DFT results

Within AM05, the (1 0 0) monoclinic Fe4Ni surface in C2/m (5.7 Å thick layer) is found to have a WF of 3.80 eV.
A film with its surfaces parallel to the (111) planes of Ni3Fe (≈10 Å thick, Ni → Co substitution at the outermost Ni sites) was studied in revPBE, where its total magnetic moment per atom equals 1.54 μ_B/atom.
the (1 1 0) orthorhombic TiNbSi4 surface in F222 (8.3 Å thick layer) was studied in GGA-PBE, where its N(E) within ~0.2 eV of E_F equals 0.518 states/eV per atom.
As measured, MgTi2O5 (Cmcm) has a volume of 11.37 Å³/atom (diffraction). karrooite (MgTi2O5) in Cmcm was studied in GGA-PBEsol, where its volume per atom equals 11.3 A^3/atom.